PBEsol run on InCuAsCl [I212121] finished: lattice constant a = 5.843 Å, lattice constant b = 6.097 Å, lattice constant c = 10.82 Å, density = 4.974 g/cm³, mean distance to the nearest neighbour = 2.410 Å, shortest distance from Cu to its first shell of neighbours = 2.326 Å
r2SCAN+rVV10+SOC run on lead metaantimonate [P-31m], +2.4% equibiaxial strain in (10-10) finished: volume = 14.9 Å³/atom; vs measured: unstrained PbSb2O6 (P-31m): volume 14.54 Å³/atom (diffraction)
PBEsol run on NbIn2SbO8 [Cm] finished: bulk modulus = 153 GPa
PBEsol run on CaCu5-type Co5La [P6/mmm] finished: volume = 13.8 Å³/atom; vs measured: volume 14.96 Å³/atom (diffraction)
r2SCAN run on Cr2OSe [P-4m2] (remark: not the ground state; doubtful: it includes the strain energy of another functional's geometry) finished: energy of formation = -0.85 eV/atom
PET-OMAD-S (machine-learned potential) run on Ge4ScBi3Te10 [Pm], +0.75% equibiaxial strain in (001) finished: energy relative to the unstrained cell = 1.008 meV/atom, mean in-plane stress, positive in tension = 0.683 GPa
HSE03 run on Cd2SSe [P3m1], with the lattice vectors of Hg2SSe finished: theoretical smallest direct gap = 1.349 eV
PBEsol run on SnFe2Si [P-6m2], with the lattice vectors of Fe2GeSi finished: mean distance to the nearest neighbour = 2.342 Å, mean distance from the Sn site to its 6 nearest neighbours = 2.446 Å
PBEsol run on SnHf3O8 [I-42m] finished: hole mass (harmonic mean over directions) = 1.496 m_e
r2SCAN run on ilmenite magnesium titanium trioxide, under 2.5 GPa pressure finished: volume = 10.1 Å³/atom; vs measured: MgTiO3 (R-3) at ambient pressure: volume 10.25 Å³/atom (diffraction)
LDA run on AlInPSb [R3m], +2% equibiaxial strain in (0001) finished: energy relative to the unstrained cell = 8.459 meV/atom, mean in-plane stress, positive in tension = 2.486 GPa
PBE+U run on NiCoMn8O10 [P1] finished: volume = 13.7 Å³/atom